Calculations on PbBi2S4 in Pnma with vdW-DF-cx yield an average volume per atom of 24.5 Å³ per atom. Experimentally, it has a volume of 25.19 Å³/atom (diffraction).
With vdW-DF3-opt2, we obtain for orthorhombic gadolinium scandate an average volume per atom of 12.5 Å³ per atom. Experiment gives GdScO3 (Pnma) a volume of 12.47 Å³/atom (diffraction).
With SCAN, we obtain for cesium sodium bismuth chloride (Cs2NaBiCl6) in Fm-3m an average volume per atom of 31.7 Å³ per atom. In experiments on it, the volume is 31.87 Å³/atom (298 K, diffraction).
With r²SCAN+D4, we obtain for Nb5Si3 in I4/mcm an average volume per atom of 16.0 Å³ per atom. In experiments on it, the volume is 16.03 Å³/atom (diffraction).
With r²SCAN0, we obtain for NaSc(SeO3)2 in Pnma an average volume per atom of 14.1 Å³ per atom. Experiment gives it a volume of 14.24 Å³/atom (298 K, diffraction).
Calculations on zirconium triiodide (ZrI3) in Pmmn with optB86b-vdW yield an average volume per atom of 37.1 Å³ per atom. As measured, ZrI3 (P63/mcm) has a volume of 37.78 Å³/atom (diffraction).
Calculations on C in Fd-3m with rVV10 yield an average volume per atom of 5.7 Å³ per atom. Measurements on C (Fd-3m) find a volume of 5.67 Å³/atom (323 K, diffraction).
Calculations on chalcopyrite silver aluminum telluride with HSE06+D3 yield an average volume per atom of 29.2 Å³ per atom. As measured, AgAlTe2 (I-42d) has a volume of 29.31 Å³/atom (diffraction).
With revPBE+D3, we obtain for manganese metasilicate clinopyroxene (remark: D3 may have made this false) an average volume per atom of 11.2 Å³ per atom. When it is measured, the volume is 11.39 Å³/atom (diffraction).
Calculations on δ-yttrium sulfide with vdW-DF-cx yield an average volume per atom of 23.2 Å³ per atom. Measurements on it find a volume of 23.57 Å³/atom (293 K, diffraction).
Calculations on KH3Se2O6 in Pbcn with MS2 yield an average volume per atom of 13.8 Å³ per atom.
With r²SCAN, at 300 K with vibrations, we obtain for cubic hafnium(IV) nitride in I-43d an average volume per atom of 10.9 Å³ per atom. Experimentally, Hf3N4 (I-43d) has a volume of 10.75 Å³/atom (diffraction).